With LDA, we obtain for Ag2SiSe3 [Cc] (pressurized to 6 GPa) a computed band gap of 1.1 eV.
Calculations on zinc-blende GaSb [F-43m] with HSE yield a computed band gap of 0.6 eV. Experiment gives it a band gap of 0.67 eV (298 K).
With GGA-PBEsol, we obtain for Cu4FeAl5 [P4/mmm] a computed band gap of 0.0 eV.
With r²SCAN+D3(BJ), we obtain for CaYAg2Sn2 [P-3m1] a computed band gap of 0.0 eV.
With GGA-PBEsol, we obtain for CZGeS [Ama2] a computed band gap of 0.3 eV. In experiments on Cu2ZnGeS4 (phase not stated), the band gap is 2.0 eV (direct).
With HSE, we obtain for RhBiSe [P213] (pressurized to 6 GPa) a computed band gap of 0.8 eV.
Calculations on HfZr2Pd4As4 [Pm] with HSE yield a computed band gap of 0.0 eV.
With rSCAN, we obtain for In2Al4N3As3 [P3m1] a computed band gap of 0.0 eV.
Calculations on C8H7BrO2 [P-1] (biaxial ε_∥ = +1%, (001) plane) with LDA yield a computed band gap of 2.3 eV.
With B3PW91, we obtain for MgHg3SeSTe2 [Cm] a computed band gap of 0.8 eV.
With GGA-PBEsol, we obtain for FeGaO4 [I41md] (biaxial ε_∥ = +1.6%, (001) plane) a computed band gap of 0.0 eV.
With LDA, we obtain for Mn2Fe3Al4 [P-3m1] (pressurized to 12 GPa) a computed band gap of 0.0 eV.
Calculations on SrInAgSSe2 [Cmcm] with GGA-PBEsol (remark: doubtful: the gap is so narrow that the bands may be crossed or inverted) yield a computed band gap of 0.1 eV.
With HSE, we obtain for LiSr4TaNb2O12 [I4/mmm] a computed band gap of 4.1 eV.
Calculations on SrCaPd8Sn4 [I422] with LDA (VWN) yield a computed band gap of 0.0 eV.
With r²SCAN, we obtain for InAg2Sb [P4/mmm] a computed band gap of 0.0 eV.
Calculations on RbTlZn2As2 [P-3m1] with GGA-PBEsol yield a computed band gap of 0.4 eV.
With HSE, we obtain for CaZrTi2O7 [C2] a computed band gap of 5.5 eV.
With BLYP, we obtain for NaBiSn2O6 [Cmm2] a computed band gap of 0.6 eV.
Calculations on zinc tetracyanidoborate [P-3m1] with DD-r²SCANH yield a computed band gap of 9.6 eV.
Calculations on Ir4Mn [C2/m] (pressurized to 2 GPa) with PBEsol+SOC yield a computed band gap of 0.0 eV.
With LDA, we obtain for elemental sulfur [C2/c] a computed band gap of 0.9 eV. In the lab, S (Fddd) shows a band gap of 2.6 eV (300 K).
With HSE06+D3(BJ), we obtain for C9H5N [P-1] (biaxial ε_∥ = +1.5%, (001) plane) a computed band gap of 3.8 eV.
With HSE, we obtain for Mg2InSbO6 [R3] (+2% [0001] uniaxial strain) a computed band gap of 4.0 eV.
With HSE, we obtain for RaMnSeO6 [P312] (pressurized to 6 GPa) a computed band gap of 3.5 eV.
Calculations on CrWN2 [R3m] (spins parallel) with r²SCAN yield a computed band gap of 0.0 eV.
With HSE, we obtain for FeTi2Si2 [C2/m] a computed band gap of 0.0 eV.
Calculations on beta-stannous sulfide (biaxial ε_∥ = +2%, (001) plane) with HSE12s yield a computed band gap of 0.6 eV. In experiments on unstrained SnS (orthorhombic (GeS-type, Pnma)), the band gap is 1.16 eV (single crystal, 20 K, x-polarised optical absorption).
With HSE, we obtain for CaB2F8 [P-3m1] (+1.6% biaxial strain in the (0001) plane) a computed band gap of 10.1 eV.
With HSE, we obtain for Mg2Y2Rh4SnSi3 [P1] a computed band gap of 0.0 eV.
Calculations on C4H10Br2CuN10 [P-1] (pressurized to 4 GPa) with HSE06+D3(BJ) yield a computed band gap of 3.0 eV.
Calculations on Ca2ZrTiO6 [P4/mmm] with HSE yield a computed band gap of 3.2 eV.